Computed values

| Compound | Space group | Case | Method | Remark | Result | experiment |
|---|---|---|---|---|---|---|
| Nb2O15P4 | P2_1 | - | r2SCAN | - | V/N 14.1 Å3/atom | Nb2O15P4 (P-1): volume = 13.70 Å³/atom (diffraction) |
| normal spinel Al2MgO4 | - | against: GaN | G₀W₀@r2SCAN | - | calculated G0W0 band gap 8.74 eV | - |
| Co5Ga2Mn | P4/mmm | (1 1 2) surface plane | r2SCAN | - | vacuum work function 4.63 eV | - |
| AsMg2N3 | Imm2 | - | r2SCAN | - | bulk modulus B 139 GPa | - |
| Cs3O4 | Fdd2 | - | HSE06 | - | calculated VBM–CBM gap 0.00 eV | - |
| C2Hf3O | C2/m | - | PBEsol | - | V/N 12.1 Å3/atom | - |
| AuCaCd | Pnma | (1 1 2) surface plane | r2SCAN | - | γ_surf 0.80 J/m2 | - |
| C2Ta3 | R-3m | - | r2SCAN | - | ρ 14.82 g cm⁻³; cohesive energy (E_coh) 8.48 eV per atom; DOS at EF 0.244 per eV per atom | - |
| orthorhombic antiperovskite AsCa3N | - | - | HSE06 | - | calculated VBM–CBM gap 1.70 eV | - |
| rock-salt CaTe | Fm-3m | - | r2SCAN | - | clamped-ion permittivity ε∞ computed with the r2SCAN functional 6.10 | - |
| ordered Mg0.75Cd0.25S | P-43m | N_{S} | the study of a defect (r2SCAN, along one configuration coordinate) | - | defect emission linewidth (FWHM) at room temperature 0.46 eV; total Huang-Rhys (HR) factor of the defect centre 17.2 | - |
| orthorhombic Cu2GeS4Zn | - | - | r2SCAN | - | clamped-ion permittivity ε∞ computed with the r2SCAN functional 7.74 | Cu2GeS4Zn (phase not stated): electronic permittivity = 6.3 (Sellmeier extrapolation to infinite wavelength, spectroscopic ellipsometry) |
| CO40Si7Zn16 | Cm | - | r2SCAN | - | bulk modulus B 104 GPa | - |
| Er2Te4O11 | C2/c | - | r2SCAN | - | V/N 14.3 Å3/atom | volume = 14.23 Å³/atom (diffraction) |
| Bi2MgSnO6 | R3 | - | G0W0 with spin-orbit coupling | - | calculated VBM–CBM gap 4.13 eV | - |
| Cu2HgSeSiTe3 | Cm | - | r2SCAN | - | bulk modulus B 56 GPa | - |
| HfN5Sc5 | C2/m | (0 1 0) surface plane | r2SCAN | - | vacuum work function 2.31 eV | - |
| B2GeO8Sm2 | Pbcn | - | r2SCAN | - | G-modulus 77 GPa; Young's modulus of elasticity 197 GPa | - |
| CdLa2Pd3 | Pnma | - | r2SCAN | - | V/N 22.6 Å3/atom | - |
| B2C8HgN8 | P-3m1 | - | HSE06+D3 | - | V/N 16.5 Å3/atom | - |
| HfNOTb | R3m | - | r2SCAN | 4f moments left out | magnetic moment 0.00 μB/atom | - |
| MgNi2F6 | P-31m | - | r2SCAN (on a learned potential's structures, which DFT didn't relax again where its forces were small, with any size correction from that potential's own relaxations) | - | migration barrier Em for 3D F diffusion by the vacancy mechanism 1.028 eV | - |
| TmCo6Si4 | P-6m2 | (10-11) surface | r2SCAN | - | γ_surf 2.40 J/m2 | - |
| NaNiO6Pt2 | C2/m | - | r2SCAN | - | calculated smallest direct band-gap energy Eg,dir 0.93 eV | - |